Computed values

SrPd₂Ge₂ (I4/mmm) by DFT (PBE) → atomic volume 20.4 Å³ per atom
Ba₂BiI (R3̄m) by DFT (PBE) → mass per unit volume 5.29 g cm⁻³, signed distance to the hull of all other phases (positive above) -62 meV per atom, atomization energy per atom 3.25 eV per atom
Ti₄TaSi₃ (I4/mcm) by DFT (r2SCAN) → net magnetic moment μ 0.12 μ_B/atom
CsGdGeS₄ (P2₁) by r2SCAN+rVV10 → largest atomic magnetic moment 6.98 μB, spontaneous magnetization 0.00 T, magnetic energy difference ΔE = E_other − EFM (lowest-energy other order) 0.0 meV per magnetic atom
CsK₂Lu₃O₆ (P3̄m1) by hybrid DFT (HSE06) → atomic volume 16.1 Å³ per atom
Ba₃CrN₃ (P6₃/m) by DFT (r2SCAN) → formation enthalpy -0.94 eV per atom
Ac₂VTcO₆ (R3̄) by DFT (r2SCAN) → formation enthalpy -2.95 eV per atom
Gd2BeO4 (Cmc21) by DFT (r2SCAN) → net magnetic moment μ 0.00 μ_B/atom
Ca₂BeN₂ (C2/m) by r2SCAN+rVV10 → atomic volume 14.3 Å³ per atom
In3S5 (C2) by a learned potential, on a structure that the potential relaxed and DFT didn't → V_MLIP (MLIP-relaxed geometry, not DFT-relaxed) 24.08 Å³ per atom, E_f (MLIP energy and geometry, not DFT-relaxed) -0.638 eV per atom, machine-learned force field energy above the hull of competing phases (MLFF-optimised geometry, not optimised by DFT) 66 meV per atom
Ni6Fe3Si3O16 (C2) by hybrid DFT (HSE06) → computed smallest direct band-gap energy Eg,dir 1.70 eV, mass per unit volume 5.29 g cm⁻³
La2NiVO6 (R-3) by r2SCAN+U → largest atomic magnetic moment 1.68 μB, spontaneous magnetization 0.29 T, magnetic energy difference ΔE = E_other − EFM (lowest-energy other order) 9 meV per magnetic atom
MnCoP (P6̄2m) by DFT (r2SCAN) → formation enthalpy -0.61 eV per atom
YB3O6 (Ibam) by DFT (r2SCAN) → compression modulus 155 GPa
WC (tungsten carbide) (P6₃/mmc) by DFT (r2SCAN) → net magnetic moment μ 0.00 μ_B/atom
AgScP₂Se₆ (P3̄1c) by r2SCAN+rVV10 → mass per unit volume 4.71 g cm⁻³, signed distance to the hull of all other phases (positive above) -55 meV per atom, atomization energy per atom 3.70 eV per atom
MgFe₃O₆ (R3) by r2SCAN+U → formation enthalpy -1.83 eV per atom
LiTlF₄ (I4₁/a) by optB86b-vdW → formation enthalpy -2.31 eV per atom
AlGe₂TaO₆ (R3) by DFT (r2SCAN) → net magnetic moment μ 0.00 μ_B/atom
GaCrF₆ (R3̄) by DFT (r2SCAN) → formation enthalpy -3.00 eV per atom
CdMn2O3 (Immm) by DFT (HSE06) → HSE06 band gap before the G0W0 quasiparticle correction 1.41 eV
NeFeF₃ (Pm3̄m) by hybrid DFT (HSE06) → Eg (HSE06) 5.55 eV
Fe₃CrO₆ (Pna2₁) by r2SCAN+U → atomic volume 10.6 Å³ per atom
CsClO4 (I41/amd) by PBE0 → formation enthalpy -0.65 eV per atom [expt.: CsClO4 (orthorhombic, Pnma): formation enthalpy = -103.86 kcal/mol (298 K)]
SrHg (Fd-3m) by DFT (r2SCAN) → atomic volume 27.8 Å³ per atom [expt.: SrHg (Pm-3m): volume = 30.16 Å³/atom (diffraction)]
LiMgP (P4/nmm) by LAK → computed VBM–CBM gap 2.49 eV [expt.: LiMgP (cubic MgAgAs type (C1b, half-Heusler), F-43m): band gap = 2.3 eV (powder, 300 K, UV-Vis diffuse reflectance)]
NaV₂F₆ (P4₂/mnm) by r2SCAN+U → formation enthalpy -3.12 eV per atom
CsPO₃ (cesium metaphosphate) (Pnma) by DFT (r2SCAN) → computed smallest direct band-gap energy Eg,dir 5.65 eV
Ti2Zn (P63/mmc) by DFT (PBEsol) → mass per unit volume 5.74 g cm⁻³, DOS at EF 1.54 per eV per atom
alpha-NaFeO2-type SrHfN2 (R-3m) by hybrid DFT (HSE06) → computed smallest direct band-gap energy Eg,dir 1.83 eV
palmierite-type Ba3Nb2O8 (R-3m) by r2SCANh → atomic volume 17.4 Å³ per atom [expt.: volume = 17.29 Å³/atom (diffraction)]
LiAgVO₄ (Imma) by r2SCAN+U (remark: the magnetic order is undecided) → net magnetic moment μ 0.14 μ_B/atom